Simulation summary

Task: estimate the PET-OMat-S (machine-learned potential) result for Ag2 Co3 Tm1 (No. 191).
Answer: bulk modulus K 119 GPa

As measured, In0.5Al0.5N (alloy, wurtzite, P63mc) has an optical gap of 2.56 eV (film, sputtered on sapphire, degenerate n-type 10^20-10^21 cm-3, Burstein-Moss shifted).
Task: estimate the PBE0 result for ordered In0.5Al0.5N (No. 156).
Answer: calculated minimum vertical band gap 2.784 eV

Task: estimate the PBEsol result for Ge2BiSbS5 (Cm) (-1% uniaxial strain along [001]).
Answer: V/N 22.9 A^3/atom

Experiment gives unstrained TiO2 (rutile, P42/mnm) a highest zone-centre phonon of 826 cm⁻¹ (Raman).
Q: What does PBEsol give for rutile (TiO2) (+1% uniaxial strain parallel to [001]) (remark: without LO-TO splitting)?
A: The highest optical phonon frequency at Γ is 793 cm^-1.

Task: estimate the rigid-ion Morse (force field) result for ordered Ge0.25Si0.75O2 (No. 10) (-1.2% uniaxial strain parallel to [100]).
Answer: V/N 8.6 A^3/atom

Q: What does PET-OMat-S (machine-learned potential) give for C1 Ge2 Si2 Zr1 (No. 156)?
A: The V/N is 16.8 A^3/atom.

Q: What does PET-OMat-S (machine-learned potential) give for Al6 As5 Sb1 (No. 8)?
A: The shear modulus (VRH average) is 37.62 GPa, the modulus of elasticity (Hill average) is 94.54 GPa, the Poisson's ratio ν_H in the Hill approximation is 0.256, the empirically predicted hardness H_V is 5.681 GPa, the isotropic aggregate V_P is 5.566 km/s and the transverse elastic wave velocity in the polycrystal is 3.186 km/s.

Q: What does r²SCAN give for Fe2 Ni9 Pt1 (No. 123)?
A: The density of electronic states g(E) within roughly 0.4 eV on either side of the Fermi level is 0.863 states/eV per atom, the spin polarisation near the Fermi level is -60.33 % and the highest spin magnetic moment among all atomic sites is 3.159 μB.

Task: estimate the PBE result for TaNbO5 (Pm) (remark: doubtful).
Answer: average electron effective mass 0.55 m₀

Q: What does PBE give for CsNi3Sn3 (Pmmn)?
A: The highest spin magnetic moment among all atomic sites is 0.000 μB.

Q: What does PBE+D3 give for C3 Ge2 Si5 (No. 8) (+2.4% uniaxial strain parallel to [001])?
A: The density of electronic states g(E) within roughly 0.2 eV on either side of the Fermi level is 0.222 states/eV per atom.

Experiment gives unstrained AlN (P63mc) an electronic permittivity of 4.6 and a refractive index of 2.11 (at 1550 nm, 300 K).
Q: What does PBEsol give for layered hexagonal AlN (+1.2% uniaxial strain parallel to [0001])?
A: The relative permittivity ε_r (electronic contribution, averaged over directions) is 4.690, the polarization-averaged long-wavelength refractive index is 2.166 and the refractive index difference n_e − n_o is 0.128.

Task: estimate the LDA result for Ni3 Pd1 Pt4 Si8 (No. 6).
Answer: density of electronic states g(E) within roughly 0.4 eV on either side of the Fermi level 0.254 states/eV per atom

Task: estimate the MACE-MPA-0 (machine-learned potential) result for Ge3 Ni1 Pd5 (No. 38) (remark: without LO-TO splitting).
Answer: highest optical phonon frequency at Γ 245 cm^-1

Measurements on In1 N1 (P63mc) find a bulk modulus of 144 GPa (wurtzite, X-ray diffraction).
Q: What does LDA give for In1 N1?
A: The bulk modulus K is 144 GPa.

Task: estimate the AM05 result for Br1 I2 K1 Sn1 (No. 123).
Answer: heat of formation -1.13 eV atom⁻¹

Q: What does LDA give for Al2PAs (R3m)?
A: The V/N is 21.1 A^3/atom.

Q: What does PBEsol give for MgHg3Se4 (Pm) (on the lattice of MgHg3S4) (remark: doubtful: the gap is so narrow that the bands may be inverted)?
A: The hole conductivity effective mass (directional harmonic mean) is 0.146 m₀.

Task: estimate the EAM (force field) result for B2 CoFe (No. 221) (4.5 GPa) (remark: without LO-TO splitting).
Answer: highest optical phonon frequency at Γ 302 cm^-1

Q: What does LDA give for S4 Sn1 V1 (No. 156) (remark: doubtful: it includes the strain energy of another functional's geometry)?
A: The heat of formation is -0.66 eV atom⁻¹.

Task: estimate the r²SCAN+D3(BJ)-ATM result for C1 N1 Nb1 Zr1 (No. 123) (P4/mmm site ordering, fraction of unlike pairs = 67%).
Answer: V/N 11.7 A^3/atom

Task: estimate the HSEsol result for Ga2 In1 O6 Y1 (No. 164).
Answer: calculated bandgap energy 3.50 eV

Q: What does PET-OMAD-S (machine-learned potential) give for Ba2 La1 S6 Sb1 (No. 225)?
A: The heat of formation is -1.33 eV atom⁻¹.

Task: estimate the HSE06 result for O6 Sc2 Sr1 Zr1 (No. 155).
Answer: calculated minimum vertical band gap 4.628 eV